{"formula": "tetragonal TiIrRhIn", "sg": "#119", "case": "under biaxial strain of -0.5% in the (001) plane", "xc": "DFT (LDA)", "density of states within about 0.2 eV of the Fermi level [states/eV per atom]": 0.308, "mean Fermi velocity [10⁵ m/s]": 6.380, "energy relative to the unstrained cell [meV/atom]": 0.732, "mean in-plane stress, positive in tension [GPa]": -1.358}
{"formula": "rhombohedral ZnSiF6", "sg": "#148", "xc": "DFT-HSE06", "formation energy [eV/atom]": -3.01}
{"formula": "orthorhombic Zr2TaRu6Zn3", "sg": "#65", "xc": "r2SCAN+SOC", "formation energy [eV/atom]": -0.36}
{"formula": "trigonal In2Ga4As3Sb3", "sg": "#156", "xc": "PET-OMat-S+D3(BJ) (machine-learned potential)", "bulk modulus [GPa]": 54}
{"formula": "tetragonal LaY2Sn", "sg": "#99", "xc": "DFT (LDA)", "density of states within about 0.2 eV of the Fermi level [states/eV per atom]": 1.094, "mean Fermi velocity [10⁵ m/s]": 2.864}
{"formula": "monoclinic Hg6Se5S", "sg": "#5", "xc": "HSE06+D3(BJ)", "remark": "doubtful: it includes the strain energy of another functional's geometry", "energy of mixing from HgSe and HgS in the P3221 structure [meV/atom]": 2.600}
{"formula": "rhombohedral ordered LiMg0.5Hg0.5F3", "sg": "#146", "xc": "DFT-PBEsol", "elastic constant C13 [GPa]": 31.99, "elastic constant C33 [GPa]": 72.25, "elastic constant C44 [GPa]": 21.31, "Poisson's ratio (Hill average)": 0.307, "longitudinal speed of sound in a polycrystal [km/s]": 4.040, "transverse speed of sound in a polycrystal [km/s]": 2.133}
{"formula": "tetragonal ZrTe", "sg": "#129", "case": "under biaxial strain of -1.2% in the (001) plane", "expt.": "unstrained ZrTe (P-6m2): volume = 23.68 Å³/atom (diffraction)", "xc": "r2SCAN+D3(BJ)", "volume [Å³/atom]": 24.7}